1. Hf$_3$TiSe$_8$, sheet: PBE electron affinity 5.23 eV
2. NbZr2Te6 (C2/m): PBEsol density of states within about 0.2 eV of the Fermi energy 0.551 states/eV per atom
3. L12 FePt$_3$ (Pm-3m, #221): PBEsol (remark: not the ground state) unit cell dimension a 3.856 Å, D$_{calc}$ 18.57 g/cc, mean nearest-neighbour distance 2.727 Å; vs experimental value: a = 3.88 Å (L1_2), density 18.41 g/cm³ (isoferroplatinum, calculated from X-ray cell)
4. Y2GaN3 (I4/mmm), on the lattice of Y2InN3: PBEsol B$_0$ 117 GPa
5. InPS$_4$ (I-4, #82): TPSS calculated energy gap 2.55 eV; vs experimental value: band gap 3.44 eV
6. ReMo2WS8 (Pmm2), +1.2% uniaxial strain along [010]: r²SCAN density of states within about 0.4 eV of the Fermi energy 0.224 states/eV per atom
7. FeCo$_2$Ni (Pmm2, #25), on the lattice of FeCo2Pd: LDA (VWN) magnetic moment 1.63 μB per atom
8. Mn$_2$Ir$_4$HgGe (R-3m, #166), -1.5% biaxial strain in the (0001) plane: PET-OMat-S (machine-learned potential) V/N 14.8 Å3/atom